DFT results

| compound | symmetry | system | experiment | functional | remark | result |
|---|---|---|---|---|---|---|
| Nb3Se12I | P4/mnc | - | optical gap 0.5 eV (optical conductivity edge) | HISS | doubtful: the cell's symmetry or starting geometry may have kept it from a lower structure | computed VBM–CBM gap 0.88 eV |
| Y3RhPd2InSn2 (110) | Amm2 | 7.1 Å film | - | HSE06 | - | computed VBM–CBM gap 0.00 eV |
| ordered In0.6Al0.4P (010) | C2/m | 7.5 Å film | - | PBEsol | - | specific surface energy 0.75 J m-2 |
| Ca8Bi3AsO2 | Amm2 | - | - | PBEsol | - | mh* (harmonic average over directions) 0.211 mₑ; ΔE_mix vs. I4/mmm Ca4Bi2O and I4/mmm Ca4As2O 5.291 meV per atom |
| Ga4N3P (11-20) | R3m | 6.7 Å film | - | r²SCAN+SOC | doubtful: it includes the strain energy of another functional's geometry | specific surface energy 0.95 J m-2 |
| Ba8Ir4CuAu3 | R3m | - | - | PBEsol | - | volume 36.0 Å^3/atom |
| Co4Ni (110) | I4/m | 11.6 Å film | - | PBEsol | - | E_vac − EF 4.40 eV |
| Ti3MoC3 (001) | Cmcm | 4.3 Å film | - | LDA | doubtful | D(E) averaged from about 0.2 eV below to about 0.2 eV above EF 0.217 states/eV per atom |
| La2Pd2Bi | P4/mbm | neutral vacant lanthanum site, 30-atom cell, from the pure elements | - | LDA | doubtful: it includes the strain energy of another functional's geometry | E_f 3.79 eV |
| Mn2Ga2Sn | P-3m1 | - | - | optPBE-vdW | - | computed VBM–CBM gap 0.00 eV |
| Al4AsSb3 | P3m1 | - | - | HSE06 | - | CBM effective mass 0.14 mₑ |
| NbOCl2Br | C2 | tellurium on the bromine site, 1 in 6 | - | PBEsol | - | net magnetic moment of the simulation cell (spin only) 1 Bohr magnetons; max. atomic spin moment ms 0.906 Bohr magnetons |
| Zr6CoIn2 | P-62m | - | - | PBEsol | - | ΔHf -0.30 eV per atom |
| CaAl2Se4 | I422 | - | - | r2SCAN | - | volume 25.4 Å^3/atom |
| fluorite PuO2 | - | nitrogen on the oxygen site, 1 in 16 | - | TM | doubtful | D(E) averaged from about 0.4 eV below to about 0.4 eV above EF 0.698 states/eV per atom; degree of spin polarisation around EF 100 % |
| InGeTe3 | P-31m | - | - | rVV10 | - | incompressibility 27 GPa |